Calculated properties

| Compound | Space group | System | Method | Remark | Result | observed |
|---|---|---|---|---|---|---|
| Ti2CaBaO6 | Amm2, no. 38 | - | SCAN | - | calculated E_g^dir 3.206 eV | - |
| GeSi7 | I-42m, no. 121 | - | GFN1-xTB (tight binding) | - | bulk modulus B 82 GPa | - |
| L12 Pt3Mn | - | at p = 6 GPa | r2SCAN | - | average volume per atom 14.6 Å3/atom | Pt3Mn (Pm-3m) at ambient pressure: volume = 14.80 Å³/atom (diffraction) |
| Ga3In3N4Sb2 | Cm, no. 8 | - | PET-MAD-S 1.6+D3(BJ) (machine-learned potential) | - | lowest zone-centre optic mode frequency (negative when imaginary) 54.88 cm-1 | - |
| MoSSe | - | sheet | r2SCAN | - | lattice parameter a 6.498 Å; b-axis lattice constant 11.25 Å; average nearest-neighbour interatomic distance 2.445 Å; z_max − z_min of the atomic positions 3.380 Å; shortest Se–neighbor distance in the first coordination shell 2.520 Å; longest Se bond length in the first coordination shell 2.536 Å | - |
| PbCdPCl | P3m1, no. 156 | - | LDA | - | D(E) averaged from about 0.2 eV below to about 0.2 eV above E_F 0.245 states/eV per atom | - |
| Mn2NiNbO6 | R3 | - | PBEsol | not the ground state | D(E) averaged from about 0.2 eV below to about 0.2 eV above E_F 0.439 states/eV per atom; spin polarization near E_F -79.24 %; largest on-site spin moment 4.116 Bohr magnetons | - |
| A15 V3Pt | Pm-3n | +3% biaxial strain in the (110) plane | PBEsol | - | D(E) averaged from about 0.2 eV below to about 0.2 eV above E_F 1.420 states/eV per atom | - |
| GaIn3P4 | P-4m2, no. 115 | +1.6% (001) biaxial strain | PBE+D3 | - | average volume per atom 24.8 Å3/atom | - |
| Al2In3Sb5 | Imm2, no. 44 | in the unit cell of Ga3Al2Sb5 | r2SCAN | - | average nearest-neighbour interatomic distance 2.633 Å; average nearest-neighbor distance at the 4-coordinate In site 2.721 Å | - |
| Li4GeO4 | P-1, no. 2 | +2% (001) biaxial strain | rigid-ion Morse (force field) | - | average volume per atom 10.5 Å3/atom | unstrained Li4GeO4 (Cmcm): volume = 9.60 Å³/atom (diffraction) |
| Be4CuP3 | P-6m2, no. 187 | at p = 1 GPa | PBEsol | - | lattice parameter a 3.891 Å; c-axis lattice parameter 7.553 Å; ρ_calc 3.228 g/cm^3; average nearest-neighbour interatomic distance 2.279 Å; mean first-shell distance at the Be site 2.415 Å | - |
| ZrTiSr2O6 | P4/mmm, no. 123 | - | PBE | - | ρ_calc 5.063 g/cm^3; average nearest-neighbour interatomic distance 2.157 Å; lattice parameter a 4.079 Å; c-axis lattice parameter 8.088 Å; average nearest-neighbor distance at the 6-coordinate Ti site 2.002 Å | - |
| Ge3Si3N8 | C2, no. 5 | uniaxial strain ∥ [001]: -4.5% | PBEsol | - | lattice parameter a 9.272 Å; b-axis lattice constant 6.761 Å; c-axis lattice parameter 6.306 Å; ρ_calc 4.728 g/cm^3; average nearest-neighbour interatomic distance 1.761 Å; shortest N–neighbor distance in the first coordination shell 1.728 Å | - |
| AlGaO3 | Cm, no. 8 | +1.5% (001) biaxial strain | PBEsol | - | strain energy per atom 4.648 meV atom⁻¹; average in-plane normal stress (+ tensile, − compressive) 5.258 GPa | - |
| VFe6AgO12 | P-1, no. 2 | - | PBE+U | - | largest on-site spin moment 4.280 Bohr magnetons | - |
| GeSn3O8 | P2/m | - | optB88-vdW | - | hole eff. mass (directional harmonic avg.) 2.047 mₑ | - |
| Pt2FeMn | I-4m2, no. 119 | - | r2SCAN | not the ground state | D(E) averaged from about 0.2 eV below to about 0.2 eV above E_F 0.438 states/eV per atom; Fermi-surface average of v_F 4.847 10⁵ m/s; spin polarization near E_F -30.04 %; largest on-site spin moment 3.948 Bohr magnetons | - |
| GaB3N2P2 | Cm, no. 8 | - | PBE+D3(BJ) | - | lattice parameter a 12.03 Å; b-axis lattice constant 2.887 Å; c-axis lattice parameter 10.12 Å; ρ_calc 3.638 g/cm^3; average nearest-neighbour interatomic distance 1.674 Å; lattice parameter β (conventional cell) 93.21 degrees | - |
| pyrite-type PtSb2 | Pa-3, no. 205 | - | r2SCAN | - | bulk modulus B 119 GPa | - |
| TaGe | P63/mmc, no. 194 | - | LDA | doubtful | average volume per atom 21.0 Å3/atom | - |
| ScTlS2 | P63/mmc, no. 194 | +1% (0001) biaxial strain | LDA | - | strain energy per atom 1.554 meV atom⁻¹; average in-plane normal stress (+ tensile, − compressive) 1.141 GPa | - |
| AlBN2 | P-6m2, no. 187 | at p = 1 GPa | PBE+D3(BJ) | - | lattice parameter a 2.865 Å; ρ_calc 2.323 g/cm^3; average nearest-neighbour interatomic distance 1.654 Å; shortest Al–neighbor distance in the first coordination shell 1.654 Å; longest Al bond length in the first coordination shell 1.654 Å; (V − V_0)/V_0 -3.672 % | - |
| KLaHfZrO6 | I-4 | - | MACE-MPA-0 (machine-learned potential) | - | lowest zone-centre optic mode frequency (negative when imaginary) -103.4 cm-1 | - |